Simulation summary

## Y2GaN3 [Immm]
rev-vdW-DF2 results
volume: 13.1 Å³ per atom

## LiHfPtGa [F-43m]
r2SCAN+rVV10 results
volume: 15.2 Å³ per atom

## Pt2S3Te [P3m1, trigonal], +1.5% isotropic strain within the (0001) plane
rVV10 results
volume: 20.8 Å³ per atom

## AlPtHf [P63/mmc, hexagonal]
HISS results
volume: 17.2 Å³ per atom

## Ti4RhPd [P4/mmm], -2% biaxial strain in the (001) plane
DFT-PBEsol results
volume: 15.0 Å³ per atom

## AuC2N3 [Cmcm, orthorhombic], +2.4% isotropic strain within the (001) plane
rVV10 results
volume: 14.8 Å³ per atom

## Pt3YP [P4mm, tetragonal], -2% isotropic strain within the (001) plane
r2SCAN+SOC results
volume: 16.9 Å³ per atom

## Al3CuNiPt [P4mm, tetragonal]
DFT (LDA) results
volume: 12.7 Å³ per atom

## MgSn4Se2Te3 [R3m, rhombohedral]
DFT-PBEsol results
volume: 28.1 Å³ per atom

## CuNiAl [Imma, orthorhombic]
r2SCAN+rVV10 results
volume: 12.2 Å³ per atom

## AlAuF6 [R-3, rhombohedral]
DFT-r2SCAN results
volume: 12.1 Å³ per atom

## ZnMg3Si2O8 [R-3m, rhombohedral]
DFT-r2SCAN results
volume: 9.4 Å³ per atom

## Cu2Te2S [C2/m, monoclinic], +3% isotropic strain within the (001) plane
vdW-DF-cx results
volume: 22.6 Å³ per atom

## TaCu3Zn2 [P4/mmm]
r2SCAN+SOC results
volume: 13.2 Å³ per atom

## MgHgSe2 [Pmc21, orthorhombic], +3.6% isotropic strain within the (001) plane
PET-OMAD-S+D3(BJ) (machine-learned potential) results
volume: 27.4 Å³ per atom

## TaCs2FrO4 [I-42m, tetragonal]
DFT-PBEsol results
volume: 25.5 Å³ per atom

## paramontroseite VO2 [Pnma, orthorhombic], -1.2% isotropic strain within the (010) plane
r2SCAN+rVV10 results
volume: 10.1 Å³ per atom
experiment: unstrained VO2 (Pnma): volume = 11.21 Å³/atom (diffraction)

## RbBrF2 [P63/mmc, hexagonal]
BEEF-vdW results
volume: 29.4 Å³ per atom

## Li3Fr2IBr4 [Cm, monoclinic]
SOGGA results
volume: 32.0 Å³ per atom

## Cu3Ni [Pm-3m, cubic]
DFT-HSE06 results
volume: 11.5 Å³ per atom

## MgO [P42/mnm, tetragonal], ε_[110] = -1.5%, uniaxial
DFT-PBEsol results
volume: 12.3 Å³ per atom
experiment: unstrained MgO (Fm-3m): volume = 9.34 Å³/atom (296 K, diffraction)

## Y2ZnIn [I4/mmm]
PET-OMat-S (machine-learned potential) results
volume: 24.9 Å³ per atom

## Au2AgZn [R-3m]
MACE-MPA-0 (machine-learned potential) results
volume: 17.3 Å³ per atom

## V3HfP2 [I4mm, tetragonal]
MACE-MPA-0 (machine-learned potential) results
volume: 13.8 Å³ per atom

## RuIrMoW [Pmmm, orthorhombic]
DFT (LDA) results
volume: 14.4 Å³ per atom

## MnSi2 [I4/mcm, tetragonal]
OFR2 results
volume: 12.3 Å³ per atom

## ferroelectric NbLiO3 [R3c, rhombohedral], +1% isotropic strain within the (11-20) plane
PET-OMat-S (machine-learned potential) results
volume: 11.2 Å³ per atom
experiment: unstrained NbLiO3 (R3c): volume = 10.62 Å³/atom (293 K, diffraction)

## Sn2Cu2Ni [P-6m2, hexagonal]
DFT-r2SCAN results
volume: 16.2 Å³ per atom

## MnTiBa2O6 [Fm-3m, cubic]
DFT-PBEsol results
remark: not the ground state
volume: 12.0 Å³ per atom

## infinite-layer SrCuO2 [P4/mmm], +2.25% uniaxial strain along [100]
DFT-PBEsol results
volume: 13.1 Å³ per atom

## Mg3RbCsSiAs4 [P2, monoclinic]
DFT-PBEsol results
volume: 27.0 Å³ per atom

## Al3NiNb2 [R-3m, rhombohedral]
DFT-r2SCAN results
volume: 14.8 Å³ per atom